DFT results

formula & symmetry & functional & pressure coefficient dω/dp of the highest optical phonon [cm-1/GPa] & mode Grüneisen parameter of the highest-frequency phonon & minimum of −∂ln ω$_i$/∂ln V over modes with ω$_i$ ≥ 50 cm-1 & bulk modulus [GPa] & lab value \\
\hline
cubic spinel AgIn$_5$S$_8$ & F$\bar{4}$3m, No. 216 & DFT (r2SCAN) & 7.5 & 1.49 & 0.7 & 73 & - \\
SrSbF$_5$ & Pbcm, No. 57 & DFT (r2SCAN) & 1.8 & 0.15 & 0.04 & 44 & - \\
yttrium manganese silicide (YMnSi) & P4/nmm, No. 129 & DFT (r2SCAN) & 5.5 & 1.54 & 0.7 & 85 & - \\
MgTa2O6 & P321 & DFT (r2SCAN) & 4.0 & 0.94 & -0.66 & 208 & MgTa2O6 (P42/mnm): bulk modulus = 205.8 GPa (powder, high-pressure synchrotron X-ray diffraction) \\
half-Heusler HfPdSn & F$\bar{4}$3m, No. 216 & DFT (r2SCAN) & 2.7 & 1.92 & 1.92 & 135 & - \\
BaNd2PtO5 & P4/mbm & DFT (r2SCAN) & 6.2 & 1.18 & 0.46 & 136 & - \\
scandium silicide (Sc$_5$Si$_3$) & P6$_3$/mcm, No. 193 & DFT (r2SCAN) & 6.5 & 1.71 & 0.81 & 91 & - \\
δ-SrSiO$_3$ & - & DFT (r2SCAN) & 7.2 & 0.50 & 0.0 & 71 & SrSiO3 (Pm-3m): bulk modulus = 211 GPa (diamond-anvil cell P-V data) \\
titanium iron arsenide (TiFeAs) & P$\bar{6}$2m, No. 189 & DFT (r2SCAN) & 3.5 & 1.78 & 1.5 & 154 & - \\
L10 TiIr & - & DFT (r2SCAN) & 2.6 & 3.25 & 2.92 & 245 & - \\
half-Heusler ScPdSb & - & DFT (r2SCAN) & 4.0 & 2.06 & 2.0 & 109 & - \\
Ba(N$_3$)$_2$ & P2$_1$/m, No. 11 & DFT (r2SCAN) & 6.2 & 0.11 & -0.5 & 39 & bulk modulus = 42 GPa \\
RuOCl$_2$ & Immm, No. 71 & r2SCAN+rVV10 & 13.2 & 0.56 & 0.02 & 29 & - \\
calcium cobalt oxide (Ca$_4$CoO$_6$) & R$\bar{3}$c, No. 167 & r2SCAN+U & 5.5 & 1.16 & 0.92 & 124 & - \\
barium lanthanum copper sulfide (BaLaCuS$_3$) & Pnma, No. 62 & DFT (r2SCAN) & 4.7 & 1.06 & 1.06 & 65 & - \\
magnesium indium nitride (Mg$_6$In$_2$N) & Fm$\bar{3}$m, No. 225 & DFT (r2SCAN) & 9.9 & 1.23 & 1.2 & 55 & - \\